{"compound": "Sn2S3Se", "system": "2D sheet", "method": "LDA", "ionisation energy [eV]": 6.25}
{"compound": "rhombohedral CdZnO2", "space_group": "R3m", "system": "(11-20) surface, 10.1 Å thick", "method": "PBE+D3(BJ)", "ionisation energy [eV]": 5.53}
{"compound": "β-GaAlO3", "system": "(100) surface, 17.7 Å thick", "method": "PBE+D3(BJ)", "ionisation energy [eV]": 6.84}
{"compound": "trigonal Ge3Si", "space_group": "P3m1", "system": "(11-20) surface, d_slab = 12.0 Å, hydrogen termination", "method": "revPBE", "ionisation energy [eV]": 4.36}
{"compound": "SnSSe", "system": "2D sheet", "method": "PBEsol", "remark": "doubtful", "ionisation energy [eV]": 6.00}
{"compound": "ilmenite NaSbO3", "space_group": "R-3", "system": "(10-11) surface, 4.5 Å thick", "method": "PBE+D3(BJ)", "ionisation energy [eV]": 6.42}
{"compound": "W2Se3S", "space_group": "Cm", "system": "sheet, 1 layer", "method": "HSE06@PBE", "ionisation energy [eV]": 5.29}
{"compound": "SnPtSSe3", "space_group": "Pm", "system": "sheet, 2 layers", "method": "PBEsol", "remark": "doubtful", "ionisation energy [eV]": 5.26}
{"compound": "trigonal Cu2InScO4", "space_group": "P-3m1", "system": "(11-20) surface, 4.9 Å thick", "method": "HSE06", "ionisation energy [eV]": 4.88}
{"compound": "Ag2S", "space_group": "Cmcm", "system": "(100) surface, 4.7 Å film", "method": "LDA", "ionisation energy [eV]": 5.86}
{"compound": "2H-WS2", "system": "2D sheet, 2-layer-thick film", "method": "LDA", "ionisation energy [eV]": 5.58, "lab value": "WS2 (R3m): ionisation energy = 5.74 eV (film, 1 layer)"}
{"compound": "monoclinic Al3PAsSb", "space_group": "Cm", "system": "(010) surface, 4.1 Å thick", "method": "PBE", "ionisation energy [eV]": 5.38}